Relaxed structures from a DFT study of Br on N's site in BN (F-43m)

They can include metastable forms and reference structures, such as a clean host or a free molecule. Learned potentials proposed many of the starting structures, and made any amorphous part.

A periodic cell (B64BrN63, charge +2), relaxed in r2SCAN with forces of up to 0.14 eV/Å left:
128
Lattice="-7.2194 0 7.2194 0 7.2194 7.2194 -7.2194 7.2194 0" pbc="T T T"
B -1.836 3.64 1.816
B -3.578 5.381 1.817
B -0.196 2.002 2.001
B -5.216 7.019 2.001
N -2.714 2.711 2.711
N -4.506 4.502 2.711
N -6.307 6.279 2.742
N -8.157 8.131 2.741
B -1.835 1.813 3.641
B -3.607 3.61 3.613
B -0.01 3.641 3.643
B -9.023 5.412 3.61
B -5.403 5.381 3.641
B -1.805 5.412 3.612
B -7.218 7.219 3.64
B -3.577 7.207 3.642
B -5.415 9.022 3.639
N -4.508 2.71 4.503
N -6.316 4.51 4.51
N -2.706 4.511 4.512
N -8.12 6.316 4.512
N -4.507 6.311 4.519
N -9.926 8.121 4.511
N -6.316 8.12 4.517
N -8.126 9.929 4.519
B -3.578 1.813 5.384
B -5.405 3.639 5.385
B -1.806 3.61 5.415
B -10.827 5.412 5.413
B -7.217 5.416 5.417
B -3.607 5.412 5.415
B -0.009 5.382 5.385
B -9.02 7.219 5.417
B -5.411 7.215 5.425
B -1.834 7.209 5.385
B -7.221 9.025 5.424
B -3.612 9.022 5.417
B -5.415 10.824 5.417
N -6.308 2.74 6.28
N -8.121 4.513 6.316
N -4.508 4.518 6.312
N -9.923 6.316 6.315
N -6.317 6.316 6.316
N -2.713 6.312 6.311
N -11.696 8.129 6.28
N -8.121 8.12 6.316
N -4.511 8.12 6.316
N -9.919 9.929 6.312
N -6.316 9.924 6.316
N -8.125 11.723 6.312
B -5.22 1.997 7.024
B -0.191 7.024 7.024
B -7.219 3.639 7.218
B -3.578 3.64 7.211
B -9.021 5.416 7.22
B -5.412 5.422 7.217
B -1.835 5.383 7.212
B -10.798 7.217 7.219
B -7.216 7.22 7.222
B -3.618 7.215 7.217
B -9.014 9.025 7.217
B -5.415 9.021 7.221
B -1.835 9.024 7.218
B -7.221 10.818 7.216
B -3.612 10.824 7.221
B -5.412 12.601 7.219
N -8.156 2.741 8.129
N -9.926 4.511 8.12
N -6.318 4.516 8.12
N -11.695 6.28 8.129
N -8.121 6.316 8.12
N -4.512 6.316 8.12
Br -13.536 8.12 8.126
N -9.92 8.12 8.119
N -6.316 8.12 8.121
N -2.712 8.121 8.12
N -8.12 9.925 8.12
N -4.511 9.925 8.12
N -11.694 9.961 8.11
N -9.926 11.73 8.12
N -6.316 11.723 8.119
N -8.155 13.5 8.111
B -5.415 3.638 9.023
B -7.221 5.423 9.027
B -3.612 5.416 9.023
B -9.014 7.216 9.027
B -5.415 7.22 9.023
B -1.834 7.218 9.024
B -10.798 9.021 9.024
B -7.217 9.021 9.023
B -3.618 9.025 9.027
B -9.021 10.824 9.023
B -5.411 10.819 9.026
B -7.218 12.602 9.024
N -8.126 4.518 9.93
N -9.918 6.311 9.93
N -6.317 6.316 9.925
N -8.121 8.12 9.925
N -4.512 8.121 9.925
N -9.925 9.924 9.924
N -6.316 9.925 9.924
N -11.731 11.731 9.924
N -8.12 11.728 9.924
N -9.927 13.535 9.925
N -11.694 8.109 9.962
N -13.547 9.963 9.962
B -5.414 5.416 10.825
B -7.221 7.216 10.82
B -3.612 7.219 10.825
B -9.021 9.021 10.826
B -5.412 9.025 10.82
B -10.827 10.828 10.83
B -7.217 10.825 10.825
N -8.125 6.311 11.723
N -9.925 8.12 11.73
N -6.316 8.12 11.724
N -11.731 9.924 11.731
N -8.121 9.925 11.726
N -13.535 11.731 11.73
N -9.925 11.73 11.73
N -11.73 13.535 11.728
B -5.413 7.218 12.603
B -7.219 9.023 12.603
B -9.024 10.829 12.632
N -8.155 8.112 13.5
N -9.928 9.925 13.534
N -11.73 11.727 13.534
N -13.543 13.499 13.5

A periodic cell (B64BrN63), relaxed in r2SCAN with forces of up to 0.14 eV/Å left:
128
Lattice="-7.2194 0 7.2194 0 7.2194 7.2194 -7.2194 7.2194 0" pbc="T T T"
B -1.828 3.632 1.813
B -3.584 5.389 1.814
B -0.159 1.979 1.98
B -5.237 7.056 1.982
N -2.716 2.706 2.706
N -4.511 4.501 2.706
N -6.3 6.282 2.744
N -8.153 8.136 2.744
B -1.828 1.81 3.634
B -3.609 3.608 3.61
B -0.002 3.64 3.642
B -5.407 5.388 3.634
B -7.216 7.219 3.632
B -3.578 7.215 3.642
B -5.41 9.026 3.634
N -4.51 2.707 4.499
N -6.317 4.509 4.51
N -2.711 4.506 4.506
N -8.121 6.316 4.512
N -4.514 6.31 4.512
N -9.927 8.12 4.509
N -6.316 8.121 4.514
N -8.126 9.923 4.512
B -3.585 1.812 5.391
B -5.405 3.632 5.392
B -7.217 5.415 5.416
B -3.625 5.413 5.416
B -1.77 7.143 5.449
B -9.022 7.22 5.416
B -5.41 7.216 5.419
B -7.22 9.027 5.419
B -3.604 9.013 5.411
B -9.023 10.812 5.417
B -5.423 10.834 5.411
B -0.078 5.448 5.45
N -6.3 2.746 6.282
N -8.121 4.513 6.315
N -4.514 4.513 6.31
N -9.924 6.316 6.315
N -6.317 6.315 6.315
N -2.774 6.3 6.303
N -11.69 8.138 6.282
N -8.121 8.12 6.315
N -4.516 8.121 6.314
N -9.923 9.923 6.31
N -6.315 9.921 6.313
N -8.137 11.662 6.304
B -0.433 6.783 6.785
B -5.231 1.987 7.056
B -1.773 5.443 7.15
B -7.216 3.631 7.221
B -9.021 5.415 7.221
B -5.409 5.417 7.218
B -10.806 7.22 7.221
B -7.218 7.219 7.221
B -3.625 7.203 7.207
B -9.02 9.027 7.218
B -5.416 9.02 7.215
B -1.817 9.019 7.208
B -7.233 10.812 7.207
B -3.613 10.823 7.214
B -10.799 10.858 7.219
B -5.416 12.62 7.209
N -8.153 2.744 8.135
N -9.927 4.509 8.118
N -6.316 4.514 8.121
N -11.691 6.283 8.136
N -8.121 6.315 8.12
N -4.516 6.314 8.122
Br -13.576 8.076 8.072
N -9.922 8.121 8.121
N -6.318 8.119 8.119
N -2.708 8.114 8.114
N -8.123 9.92 8.122
N -4.513 9.923 8.116
N -11.695 9.961 8.116
N -9.934 11.723 8.118
N -6.322 11.728 8.114
N -8.161 13.493 8.156
B -5.41 3.633 9.029
B -7.22 5.417 9.03
B -9.02 7.216 9.029
B -5.415 7.212 9.023
B -1.818 7.206 9.022
B -10.804 9.026 9.03
B -7.224 9.021 9.023
B -3.613 9.018 9.02
B -9.028 10.832 9.017
B -5.418 10.823 9.02
B -10.825 12.628 9.017
B -7.23 12.618 9.022
N -8.127 4.512 9.923
N -9.925 6.31 9.923
N -6.315 6.314 9.92
N -8.123 8.122 9.92
N -4.513 8.117 9.922
N -9.924 9.925 9.925
N -6.319 9.923 9.922
N -11.731 11.732 9.926
N -8.122 11.726 9.928
N -9.929 13.534 9.928
N -11.696 8.113 9.96
N -13.542 9.96 9.96
B -9.023 5.414 10.815
B -7.231 7.205 10.813
B -3.613 7.212 10.825
B -9.027 9.014 10.834
B -5.417 9.019 10.824
B -10.829 10.826 10.829
B -7.224 10.823 10.825
B -12.642 12.629 10.835
B -9.025 12.63 10.825
N -8.134 6.304 11.661
N -9.931 8.118 11.724
N -6.32 8.116 11.727
N -11.731 9.925 11.732
N -8.121 9.928 11.726
N -13.538 11.726 11.725
N -9.926 11.73 11.73
N -11.727 13.535 11.727
B -5.415 7.209 12.621
B -7.228 9.021 12.62
B -9.026 10.824 12.631
B -10.831 12.63 12.632
N -8.156 8.158 13.496
N -9.929 9.927 13.533
N -11.728 11.727 13.534
N -13.497 13.5 13.497

A periodic cell (B64BrN63, charge -1, atomic moments summing to 0.6 μB), relaxed in r2SCAN with forces of up to 0.12 eV/Å left:
128
Lattice="-7.2194 0 7.2194 0 7.2194 7.2194 -7.2194 7.2194 0" pbc="T T T"
B -3.614 1.804 1.809
B -5.418 3.608 1.816
B -1.831 3.629 1.814
B -3.596 5.389 1.818
B -0.154 1.956 1.965
B -5.271 7.061 1.978
N -2.711 2.711 2.707
N -4.514 4.505 2.712
N -6.31 6.288 2.743
N -8.157 8.135 2.744
B -5.409 1.816 3.607
B -7.209 3.636 3.631
B -3.616 3.609 3.605
B -0.003 3.631 3.635
B -9.024 5.417 3.608
B -1.806 5.415 3.608
B -10.825 7.22 3.61
B -7.224 7.213 3.631
B -3.596 7.212 3.639
B -9.046 9.024 3.635
B -5.416 9.022 3.633
B -5.444 5.369 3.66
N -4.468 2.683 4.455
N -2.706 4.513 4.512
N -6.374 4.554 4.468
N -8.134 6.325 4.515
N -4.515 6.312 4.52
N -9.908 8.113 4.505
N -6.319 8.12 4.518
N -8.121 9.928 4.515
B -5.407 0.001 5.408
B -3.587 1.816 5.399
B -10.83 5.416 5.413
B -7.204 5.392 5.391
B -3.62 5.423 5.421
B -0.019 5.406 5.409
B -9.022 7.218 5.411
B -5.415 7.208 5.421
B -1.824 7.204 5.406
B -7.221 9.024 5.421
B -3.612 9.02 5.417
B -9.014 10.823 5.42
B -5.419 10.83 5.417
B -5.131 3.358 5.669
N -6.412 2.725 6.301
N -8.136 4.518 6.315
N -4.467 4.566 6.343
N -9.926 6.315 6.317
N -6.317 6.315 6.315
N -2.731 6.317 6.312
N -11.68 8.1 6.269
N -8.117 8.118 6.318
N -4.516 8.123 6.318
N -9.878 9.93 6.313
N -6.316 9.925 6.318
N -8.123 11.708 6.313
B -5.034 2.213 6.814
B -0.331 6.892 6.894
B -7.232 3.62 7.207
B -9.024 5.415 7.214
B -5.405 5.419 7.209
B -1.816 5.404 7.211
B -10.82 7.223 7.216
B -7.215 7.214 7.216
B -3.618 7.212 7.217
B -9.011 9.031 7.217
B -5.416 9.022 7.223
B -1.825 9.022 7.218
B -7.225 10.823 7.22
B -3.615 10.826 7.221
B -10.803 10.851 7.217
B -5.417 12.62 7.22
N -8.169 2.742 8.142
N -9.931 4.512 8.122
N -6.316 4.51 8.116
N -11.698 6.279 8.139
N -8.122 6.317 8.12
N -4.514 6.32 8.126
Br -13.521 8.124 8.075
N -9.926 8.124 8.121
N -6.317 8.121 8.122
N -2.713 8.119 8.122
N -8.117 9.925 8.127
N -4.515 9.926 8.121
N -11.682 9.975 8.144
N -9.913 11.733 8.131
N -6.321 11.731 8.123
N -8.168 13.494 8.136
B -5.407 3.621 9.02
B -7.218 5.414 9.023
B -9.023 7.22 9.027
B -5.411 7.218 9.026
B -1.818 7.213 9.028
B -10.821 9.032 9.026
B -7.218 9.03 9.032
B -9.024 10.837 9.026
B -10.824 12.632 9.021
B -7.23 12.624 9.034
N -8.125 4.517 9.928
N -9.924 6.313 9.929
N -6.316 6.317 9.924
N -8.123 8.124 9.925
N -4.513 8.118 9.923
N -9.927 9.927 9.929
N -6.319 9.929 9.928
N -11.732 11.735 9.928
N -8.135 11.73 9.92
N -9.932 13.537 9.927
N -11.7 8.108 9.97
N -13.549 9.96 9.966
B -5.413 5.415 10.829
B -7.223 7.22 10.826
B -9.027 9.03 10.831
B -10.829 10.831 10.828
N -8.129 6.313 11.703
N -9.938 8.121 11.724
N -6.319 8.126 11.733
N -11.734 9.927 11.735
N -8.137 9.931 11.723
N -13.537 11.727 11.724
N -9.931 11.733 11.729
N -11.729 13.534 11.725
B -7.24 9.039 12.629
B -9.025 10.831 12.632
N -8.185 8.128 13.489
N -9.936 9.928 13.536
N -11.732 11.728 13.536
N -13.522 13.488 13.491

A periodic cell (B64BrN63, charge +1, atomic moments summing to 0.6 μB), relaxed in r2SCAN with forces of up to 0.38 eV/Å left:
128
Lattice="-7.2194 0 7.2194 0 7.2194 7.2194 -7.2194 7.2194 0" pbc="T T T"
B -1.831 3.636 1.814
B -3.58 5.385 1.814
B -0.164 1.982 1.98
B -5.233 7.049 1.983
N -2.715 2.707 2.708
N -4.507 4.5 2.708
N -6.299 6.282 2.743
N -8.152 8.136 2.739
B -1.83 1.81 3.636
B -3.605 3.609 3.611
B -0.005 3.636 3.639
B -5.403 5.385 3.637
B -7.217 7.219 3.634
B -3.578 7.21 3.638
B -5.411 9.023 3.637
N -4.505 2.709 4.499
N -6.313 4.508 4.509
N -2.705 4.508 4.51
N -8.119 6.316 4.512
N -4.509 6.311 4.515
N -9.926 8.122 4.509
N -6.315 8.12 4.514
N -8.125 9.926 4.515
B -3.582 1.811 5.389
B -5.402 3.634 5.388
B -7.215 5.414 5.415
B -3.612 5.412 5.413
B -0.017 5.394 5.396
B -9.02 7.22 5.415
B -5.41 7.215 5.421
B -1.822 7.196 5.395
B -7.219 9.026 5.421
B -3.609 9.019 5.415
B -9.021 10.822 5.415
B -5.417 10.826 5.416
N -6.3 2.743 6.281
N -8.119 4.512 6.315
N -4.507 4.517 6.31
N -9.921 6.315 6.315
N -6.315 6.315 6.315
N -2.736 6.306 6.307
N -11.694 8.135 6.284
N -8.119 8.12 6.314
N -4.512 8.12 6.314
N -9.918 9.926 6.309
N -6.314 9.921 6.315
N -8.128 11.701 6.307
B -0.363 6.853 6.858
B -5.233 1.985 7.054
B -7.216 3.633 7.22
B -3.58 3.634 7.214
B -9.019 5.415 7.222
B -5.409 5.419 7.217
B -1.822 5.393 7.202
B -10.8 7.218 7.22
B -7.215 7.22 7.221
B -3.618 7.211 7.214
B -9.015 9.026 7.217
B -5.413 9.02 7.219
B -1.823 9.021 7.211
B -7.224 10.817 7.212
B -3.612 10.823 7.217
B -5.414 12.61 7.213
N -8.153 2.742 8.134
N -9.926 4.509 8.119
N -6.316 4.516 8.12
N -11.691 6.282 8.134
N -8.119 6.316 8.12
N -4.512 6.314 8.119
Br -13.561 8.089 8.079
N -9.919 8.12 8.12
N -6.314 8.12 8.12
N -2.707 8.118 8.117
N -8.119 9.922 8.12
N -4.511 9.924 8.119
N -11.691 9.962 8.112
N -9.933 11.723 8.116
N -6.318 11.726 8.117
N -8.169 13.484 8.131
B -5.412 3.636 9.025
B -7.22 5.42 9.028
B -3.609 5.414 9.021
B -9.015 7.216 9.028
B -5.412 7.217 9.023
B -1.824 7.21 9.023
B -10.798 9.023 9.027
B -7.217 9.021 9.023
B -3.613 9.02 9.022
B -9.021 10.827 9.019
B -5.414 10.821 9.022
B -7.223 12.611 9.023
N -8.124 4.516 9.927
N -9.919 6.309 9.926
N -6.314 6.316 9.922
N -8.119 8.121 9.922
N -4.511 8.12 9.924
N -9.922 9.927 9.925
N -6.315 9.924 9.924
N -11.729 11.73 9.924
N -8.12 11.726 9.926
N -9.927 13.534 9.926
N -11.693 8.109 9.961
N -13.544 9.961 9.961
B -9.023 5.412 10.826
B -5.415 5.415 10.827
B -7.224 7.211 10.819
B -3.61 7.216 10.825
B -9.021 9.018 10.827
B -5.413 9.022 10.823
B -10.826 10.828 10.831
B -7.218 10.824 10.825
B -9.022 12.631 10.828
N -8.127 6.306 11.699
N -9.93 8.117 11.725
N -6.317 8.118 11.726
N -11.729 9.926 11.731
N -8.12 9.926 11.725
N -13.535 11.725 11.723
N -9.923 11.73 11.73
N -11.727 13.534 11.726
B -5.413 7.212 12.612
B -7.224 9.021 12.612
B -9.022 10.826 12.632
B -10.827 12.631 12.632
N -8.167 8.13 13.485
N -9.928 9.927 13.533
N -11.727 11.726 13.533
N -13.522 13.488 13.487

A periodic cell (B140BrN139, charge +2), relaxed in r2SCAN:
280
Lattice="0 -10.829 -7.2194 10.829 7.2194 0 7.2194 0 10.829" pbc="T T T"
Br 0.902 -9.927 -6.317
N 2.748 -8.081 -6.331
N 9.886 -4.552 -6.331
B 3.645 -9.024 -5.413
B 1.807 -7.184 -5.413
B 5.421 -7.215 -5.415
B 7.211 -5.417 -5.416
B 8.987 -3.61 -5.413
B 10.629 -1.604 -5.214
N 2.748 -9.941 -4.471
N 0.888 -8.081 -4.471
N 4.515 -8.122 -4.512
N 2.707 -6.315 -4.512
N 6.316 -6.316 -4.512
N 4.511 -4.509 -4.512
N 8.118 -4.511 -4.512
N 6.313 -2.705 -4.509
N 9.885 -2.692 -4.472
B 1.806 -9.023 -3.574
B 3.612 -7.218 -3.607
B 7.221 -7.22 -3.61
B 1.804 -5.408 -3.605
B 5.412 -5.414 -3.61
B 9.022 -5.416 -3.608
B 3.609 -3.608 -3.609
B 7.208 -3.608 -3.604
B 10.827 -3.609 -3.575
B 5.409 -1.802 -3.607
B 8.978 -1.79 -3.564
B 10.814 0.045 -3.564
N 2.707 -8.122 -2.705
N 6.32 -8.122 -2.708
N 4.511 -6.318 -2.708
N 8.122 -6.314 -2.71
N 2.707 -4.513 -2.706
N 6.313 -4.512 -2.707
N 9.926 -4.509 -2.707
N 4.509 -2.707 -2.704
N 8.105 -2.703 -2.693
N 11.73 -2.705 -2.702
N 6.311 -0.901 -2.702
N 9.915 -0.892 -2.692
N 8.115 0.905 -2.702
N 11.729 0.917 -2.691
B 3.614 -9.025 -1.798
B 5.415 -7.22 -1.807
B 3.609 -5.417 -1.804
B 7.219 -5.412 -1.807
B 10.83 -5.416 -1.801
B 1.804 -3.618 -1.807
B 5.412 -3.61 -1.802
B 9.019 -3.604 -1.798
B 12.637 -3.615 -1.794
B 3.611 -1.807 -1.805
B 7.208 -1.801 -1.791
B 10.822 -1.797 -1.79
B 5.418 0.001 -1.806
B 9.013 0.009 -1.79
B 12.633 0.005 -1.794
B 7.216 1.806 -1.803
B 10.823 1.812 -1.793
N 4.513 -8.122 -0.903
N 8.124 -8.119 -0.906
N 2.707 -6.318 -0.899
N 6.317 -6.318 -0.906
N 9.928 -6.312 -0.908
N 4.512 -4.516 -0.902
N 8.122 -4.507 -0.907
N 11.731 -4.511 -0.905
N 2.707 -2.711 -0.9
N 6.312 -2.707 -0.897
N 9.925 -2.703 -0.902
N 13.534 -2.707 -0.906
N 0.888 -0.943 -0.942
N 4.512 -0.903 -0.899
N 8.116 -0.899 -0.895
N 11.73 -0.899 -0.9
N 6.315 0.902 -0.901
N 9.923 0.906 -0.896
N 8.116 2.704 -0.902
N 11.73 2.709 -0.898
N 9.916 4.498 -0.91
B 5.412 -9.026 -0.008
B 3.61 -7.22 0.002
B 7.221 -7.215 -0.011
B 5.417 -5.417 -0.001
B 9.028 -5.401 -0.011
B 12.635 -5.413 -0.004
B 3.615 -3.621 0.002
B 7.221 -3.608 0.002
B 10.83 -3.604 0
B 14.43 -3.614 -0.009
B 1.806 -1.841 0
B 5.421 -1.81 0.006
B 9.022 -1.802 0.005
B 12.632 -1.804 0.002
B 3.644 -0.002 0.001
B 7.219 0.001 0.006
B 10.826 0.002 0.006
B 5.425 1.808 -0.005
B 9.019 1.803 0.004
B 12.633 1.802 0.004
B 7.21 3.601 -0.004
B 10.822 3.597 -0.001
B 8.979 5.37 -0.013
N 6.319 -8.122 0.899
N 4.515 -6.32 0.904
N 8.126 -6.303 0.886
N 11.735 -6.312 0.896
N 2.71 -4.516 0.905
N 6.322 -4.517 0.903
N 9.93 -4.505 0.897
N 13.533 -4.512 0.897
N 4.526 -2.725 0.907
N 8.122 -2.707 0.903
N 11.732 -2.704 0.9
N 15.327 -2.709 0.887
N 2.747 -0.944 0.918
N 6.317 -0.905 0.907
N 9.926 -0.901 0.904
N 13.535 -0.902 0.902
N 4.517 0.901 0.905
N 8.12 0.903 0.906
N 11.731 0.902 0.904
N 6.313 2.705 0.903
N 9.923 2.706 0.905
N 8.106 4.498 0.901
N 11.732 4.505 0.905
B 7.219 -9.024 1.769
B 5.414 -7.218 1.803
B 9.04 -7.174 1.759
B 7.225 -5.408 1.8
B 10.838 -5.4 1.794
B 5.428 -3.621 1.809
B 9.028 -3.605 1.803
B 12.632 -3.606 1.8
B 16.2 -3.623 1.759
B 3.655 -1.851 1.821
B 7.224 -1.807 1.808
B 10.828 -1.803 1.805
B 14.43 -1.804 1.799
B 5.429 -0.007 1.813
B 9.024 -0.001 1.807
B 12.631 -0.001 1.806
B 7.221 1.802 1.806
B 10.828 1.8 1.807
B 14.441 1.799 1.808
B 9.018 3.6 1.806
B 12.64 3.593 1.812
B 10.827 5.379 1.807
B 2.005 -0.201 2.006
N 6.277 -9.941 2.667
N 8.138 -8.082 2.666
N 6.32 -6.317 2.707
N 9.938 -6.301 2.696
N 4.518 -4.518 2.709
N 8.126 -4.512 2.706
N 11.735 -4.506 2.704
N 15.328 -4.52 2.697
N 6.324 -2.713 2.711
N 9.928 -2.706 2.706
N 13.535 -2.705 2.704
N 4.528 -0.914 2.719
N 8.123 -0.904 2.709
N 11.731 -0.902 2.707
N 15.339 -0.903 2.707
N 6.319 0.901 2.711
N 9.926 0.902 2.708
N 13.536 0.901 2.707
N 8.121 2.706 2.708
N 11.731 2.705 2.709
N 9.926 4.51 2.707
N 13.546 4.496 2.717
N 11.745 6.277 2.747
B 9.225 -8.824 3.41
B 7.22 -7.185 3.608
B 10.874 -7.174 3.595
B 5.413 -5.411 3.611
B 9.032 -5.4 3.603
B 12.641 -5.403 3.604
B 7.225 -3.61 3.611
B 10.831 -3.604 3.606
B 14.426 -3.611 3.603
B 5.43 -1.816 3.619
B 9.026 -1.805 3.609
B 12.63 -1.803 3.608
B 16.208 -1.803 3.608
B 7.225 -0.004 3.612
B 10.828 -0.001 3.609
B 14.429 0.004 3.61
B 5.425 1.803 3.615
B 9.025 1.802 3.609
B 12.633 1.801 3.612
B 10.829 3.6 3.614
B 14.447 3.596 3.618
B 3.656 -0.015 3.655
B 12.648 5.37 3.653
N 8.124 -6.312 4.511
N 11.746 -6.301 4.51
N 6.318 -4.515 4.512
N 9.93 -4.51 4.511
N 13.538 -4.508 4.511
N 4.517 -2.714 4.515
N 8.125 -2.71 4.513
N 11.732 -2.706 4.512
N 15.334 -2.705 4.512
N 6.323 -0.907 4.516
N 9.927 -0.903 4.512
N 13.534 -0.901 4.512
N 17.106 -0.863 4.527
N 4.528 0.9 4.527
N 8.123 0.902 4.512
N 11.731 0.902 4.512
N 15.328 0.914 4.514
N 9.927 2.706 4.511
N 13.534 2.706 4.514
N 11.733 4.499 4.524
N 13.546 6.307 4.525
B 7.215 -5.405 5.418
B 10.834 -5.404 5.413
B 5.416 -3.614 5.416
B 9.026 -3.608 5.412
B 12.631 -3.606 5.414
B 7.223 -1.81 5.413
B 10.828 -1.804 5.412
B 14.422 -1.798 5.42
B 5.426 -0.006 5.422
B 9.026 -0.002 5.411
B 12.63 0.002 5.414
B 16.199 0.043 5.429
B 7.223 1.804 5.412
B 10.831 1.804 5.411
B 14.43 1.812 5.417
B 9.027 3.612 5.409
B 12.636 3.601 5.422
B 14.447 5.403 5.424
N 8.122 -4.516 6.315
N 6.317 -2.713 6.314
N 9.927 -2.708 6.316
N 8.124 -0.906 6.316
N 11.73 -0.903 6.316
N 15.325 -0.893 6.327
N 6.321 0.901 6.319
N 9.928 0.902 6.315
N 13.535 0.904 6.315
N 17.136 0.915 6.327
N 11.734 2.705 6.316
N 15.338 2.708 6.318
N 13.537 4.509 6.318
N 15.342 6.312 6.316
B 7.215 -3.62 7.211
B 9.025 -1.811 7.211
B 7.218 -0.007 7.207
B 10.833 0 7.21
B 14.425 0.008 7.228
B 9.031 1.81 7.203
B 12.642 1.807 7.211
B 16.233 1.813 7.227
B 10.838 3.618 7.206
B 14.438 3.608 7.218
B 16.238 5.403 7.209
N 8.12 -2.723 8.108
N 6.309 -0.913 8.108
N 9.926 -0.903 8.12
N 8.124 0.902 8.115
N 11.743 0.904 8.109
N 9.936 2.717 8.106
N 13.538 2.708 8.119
N 17.142 2.706 8.123
N 15.338 4.508 8.119
B 7.206 -1.851 8.98
B 9.026 -0.002 8.989
B 10.873 1.819 8.979
B 12.643 3.617 9.013
B 16.233 3.599 9.019
B 14.428 5.409 9.014
N 9.966 0.917 9.887
N 11.744 2.717 9.917
N 13.535 4.513 9.922
B 17.848 7.019 10.629
